## PtSiS3 [C2/m]
r2SCANh results
computed smallest direct gap: 2.764 eV

## ZnMoO4 [P2/c]
PBEsol results
lowest optical phonon at the zone centre (negative if imaginary): 91.52 cm⁻¹

## BaRh2B2 [I4/mmm]
PBEsol results
resistivity at 300 K: 23.4 μΩ cm

## TlPbTeI [R3m]
vdW-DF-cx results
energy of formation: -0.56 eV per atom

## TaRu2Ag [I-4m2]
MACE-MPA-0 (machine-learned potential) results
volume: 15.4 Å³ per atom

## Cd3Zn3SeTe5 [P3m1], at 1.5 GPa
HSE06 results
remark: without LO-TO splitting
top optical phonon: 225 cm⁻¹

## Mg2NiAg [Fm-3m]
r2SCAN results
resistivity at 300 K: 5.2 μΩ cm

## rock-salt SrO [Fm-3m]
PET-OMAD-S (machine-learned potential) results
volume: 16.8 Å³ per atom
experiment: volume 14.99 Å³/atom (diffraction)